| formula | space group | case | method | remark | result | experiment |
|---|---|---|---|---|---|---|
| Sr2SeTe | #123 | - | LDA+SOC | doubtful: it includes the strain energy of another functional's geometry | formation energy per atom -1.88 eV atom⁻¹ | - |
| Al6PAs5 | #115 | - | r2SCAN+D3(BJ)-ATM | - | formation energy per atom -0.63 eV atom⁻¹ | - |
| YCO | C2/m | on the lattice of LaCO | DD-RSH-CAM | - | calculated direct band gap 5.596 eV | - |
| double perovskite Ba2InSbO6 | - | - | HSE06 | - | cell volume per atom 14.2 A^3/atom | - |
| Ta2Nb2Ru | #139 | - | r²SCAN | - | elastic tensor component C33 349.1 GPa; elastic tensor component C44 81.12 GPa; Hill-averaged Poisson ratio 0.328; polycrystalline longitudinal sound velocity 5.120 km s⁻¹; transverse elastic wave velocity in the polycrystal 2.591 km s⁻¹; Debye temperature from elastic constants 336.4 K | - |
| NaSc2BiO6 | #146 | - | TM | - | average electron effective mass 0.63 m0 | - |
| NbAlCo4 | #216 | - | PBEsol | without LO-TO splitting | highest optical phonon frequency at Γ 408 cm⁻¹ | - |
| Al4GaN5 | #71 | (001) in-plane biaxial strain of -1.2% | HLE16 | - | relative permittivity ε_r (electronic contribution, averaged over directions) 5.188; polarization-averaged long-wavelength refractive index 2.278 | - |
| LaCu2Zn2B | #123 | - | LAK | - | cell volume per atom 16.7 A^3/atom | - |
| InAlPAs | #25 | (010) in-plane biaxial strain of -1.2% | BEEF-vdW | - | cell volume per atom 24.6 A^3/atom | - |
| zeta′-Au5Sn | - | +0.75% strain applied along the [0001] axis | r²SCAN | doubtful: the k-mesh, or the interpolation on it, may be too coarse | ΔE vs. the undeformed cell 0.282 meV/atom; stress along the uniaxial loading direction (positive for tension) 0.719 GPa | - |
| HfVF6 | Fm-3m | - | PBEsol+DMFT | - | maximum long-time d-shell magnetic moment in the paramagnetic phase 2.956 Bohr magnetons; max. instantaneous d moment 2.983 Bohr magnetons | - |
| Cs4Ba3SrAs2Sb2 | #42 | - | PBEsol | - | highest Γ-point phonon frequency of the simulation cell 132.8 cm⁻¹; energy relative to the composition-weighted average of Cs2Sr2AsSb and Cs2Ba2AsSb in their P4mm forms 2.323 meV/atom | - |
| BaPtAl2 | R3m | - | HSE06 | doubtful: it includes the strain energy of another functional's geometry | formation energy per atom -0.79 eV atom⁻¹ | - |
| NbSbS | #71 | - | PBEsol | without LO-TO splitting | highest optical phonon frequency at Γ 308 cm⁻¹ | - |
| PdPtSn2 | Pmn21 | - | HSE06 | - | cell volume per atom 19.3 A^3/atom | - |
| Y3As2Bi | P-3m1 | - | MACE-MPA-0 (machine-learned potential) | - | formation energy per atom -1.32 eV atom⁻¹ | - |
| Ga2AlP3 | #156 | (0001) in-plane biaxial strain of -1% | r²SCAN | - | ΔE vs. the undeformed cell 2.798 meV/atom; ⟨σ_∥⟩ (tension positive) -2.146 GPa | - |
| Ta2HfB6 | #191 | - | mBEEF | - | density of states N(E) averaged over approximately E_F ± 0.2 eV 0.248 states/eV per atom | - |
| WMo3N4 | #164 | - | MACE-MPA-0 (machine-learned potential) | without LO-TO splitting | highest optical phonon frequency at Γ 616 cm⁻¹ | - |
| lithium aluminum telluride (LiAlTe2) | #140 | - | r²SCAN | - | theoretical density 4.357 g/cm3; average nearest-neighbor distance 2.825 angstrom; unit cell dimension a 8.067 angstrom; c-axis lattice parameter 6.774 angstrom; mean Li-site bond distance (CN = 10) 3.413 angstrom | - |
| rutile-type tungsten dioxide | - | - | PBEsol | - | calculated E_g 0.00 eV | - |
| LuAs2P | #6 | - | r²SCAN | - | calculated E_g 0.00 eV | - |
| MgTaRh2 | P4/mmm | - | TPSS | - | formation energy per atom -0.52 eV atom⁻¹ | - |
| chromium sulfide bromide (CrSBr) | #59 | - | HSE06 | - | largest atomic spin magnetic moment 2.879 Bohr magnetons | ordered moment 3.09 μB (orthorhombic FeOCl-type, for Cr, 1.8 K, neutron powder diffraction) |
| MnRh2Al3 | #123 | (001) in-plane biaxial strain of -1.5% | LDA (VWN) | - | density of states N(E) averaged over approximately E_F ± 0.2 eV 0.331 states/eV per atom; spin polarisation of the electronic states near the Fermi level -12.21 %; largest atomic spin magnetic moment 2.271 Bohr magnetons | - |
| TaNi5 | #216 | uniaxial [111] strain of +2.4%, laterally clamped | EAM (force field) | without LO-TO splitting | highest optical phonon frequency at Γ 447 cm⁻¹ | - |
| Y2Ru2Ga | Immm | - | r²SCAN | - | unit cell dimension a 4.149 angstrom; cell length b 5.695 angstrom; c-axis lattice parameter 8.457 angstrom; theoretical density 7.474 g/cm3; average nearest-neighbor distance 2.708 angstrom | - |
| tetragonal rutile tin dioxide | - | +1.6% strain applied along the [110] axis | HISS | - | cell volume per atom 11.9 A^3/atom | unstrained SnO2 (P42/mnm): volume 11.92 Å³/atom (diffraction) |
| Hf2WC3 | #164 | - | HSE06 | doubtful: it includes the strain energy of another functional's geometry | formation energy per atom -0.68 eV atom⁻¹ | - |
| Mg2Cu3Bi | #166 | - | HSE06 | - | cell volume per atom 18.7 A^3/atom | - |
| BaSr2Y | #123 | - | r²SCAN | without LO-TO splitting | highest optical phonon frequency at Γ 117 cm⁻¹ | - |